Crystal & Symmetry & System & Functional & Remark & Result & expt. \\
\hline
K₂PbSiTe₄(010) & C2/m, monoclinic & 6.3-Å-thick slab & WC & doubtful: it includes the strain energy of another functional's geometry & surface energy 0.26 J/m2 & - \\
monoclinic HfO₂ & P2₁/c, monoclinic & neutral vacancy on the O sublattice (V_O) (4-fold site), 24-atom supercell & PBE & - & mean outward shift of the defect site's first shell of neighbours -0.004 Å; largest shift of a host atom 0.057 Å & - \\
fcc Pd & - & neutral lattice vacancy (V_Pd), 27-site supercell, all Δμ = 0 relative to the elemental phases & PBE & - & formation energy 1.32 eV & Pd (fcc, Fm-3m): vacancy formation energy = 1.85 eV \\
InGa₃AlP₅(112̄0) & R3m, rhombohedral & 7.8-Å-thick slab & LDA & - & ionization potential 5.61 eV & - \\
Mg₂CdZnS₄ & R3m, rhombohedral & Cl substitutional on S (Cl_S) (next to 3 Mg and 1 Zn), 1 of 16 replaced & HSE06 & - & calculated widest gap near the Fermi level 2.203 eV; calculated gap between filled and empty levels 0.000 eV & - \\
Co₄GeSi₃ & R3, rhombohedral & Mn substitutional on Co (Mn_Co) (next to 6 Co, 1 Ge and 6 Si), 1 of 16 replaced & LDA & doubtful: the moment doesn't fit the electron count, so bands are partly filled on this k-mesh & calculated gap between filled and empty levels 0.000 eV & - \\
H₄PF & P6₃mc, hexagonal & Se substitutional on F (Se_F), 1 of 6 replaced & PW91 & - & net spin moment of the cell 1 μB; largest spin moment on one atom 0.368 μB & - \\
C3Si2 & R3m & neutral C vacancy (site 3 of 6), 40-atom cell, Si-rich & PBE & doubtful: it includes the strain energy of another functional's geometry & formation energy 1.54 eV & - \\
InGa₂Al₂As₅(010) & Cm, monoclinic & 8.2-Å-thick slab & PBE+D3(BJ) & - & electron affinity 3.98 eV & - \\
As₄P₃Br₃ & - & neutral vacancy on the As sublattice (V_As) (next to 1 As and 4 Br) in a sheet, 30-site supercell, all Δμ = 0 relative to the elemental phases & LDA & doubtful: it includes the strain energy of another functional's geometry & formation energy 1.29 eV & - \\
wurtzite BeO & - & Li substitutional on Be (Li_Be), 6.25% Li-doped, under +2.4% (0001) epitaxial strain & PBE & - & lattice constant a 2.779 Å; lattice constant c 4.392 Å; mean distance from the doped site to its 4 nearest neighbours 1.873 Å; change in volume per atom 0.545 % & - \\
ZrTiO₄ & I4₁/amd, tetragonal & - & PBE & - & density 4.474 g/cm³; mean distance to the nearest neighbour 1.864 Å; lattice constant a 6.848 Å; lattice constant c 6.428 Å; mean distance from Ti to its 4 nearest neighbours 1.812 Å & ZrTiO4 (orthorhombic, Pbcn): density = 5.15 g/cm³ (theoretical density from unit cell) \\
Cd₂SSe(010) & Pmc2₁, orthorhombic & 7.3-Å-thick slab & PET-OMat-S (machine-learned potential) & - & surface energy 0.25 J/m2 & - \\
β-Ga₂O₃(100) & - & 12.1-Å-thick slab & PBE & - & electron affinity 5.00 eV & electron affinity = 4 eV (single crystal, (100) face, photoemission spectroscopy) \\
hcp Hf & P6₃/mmc, hexagonal & - & PBE & - & density of states within about 0.2 eV of the Fermi level 0.778 states/eV per atom; mean Fermi velocity 4.010 10⁵ m/s & - \\
vacancy-ordered double perovskite Rb₂SnBr₆ & - & - & SCAN & - & calculated widest gap near the Fermi level 2.417 eV; calculated gap between filled and empty levels 1.606 eV & - \\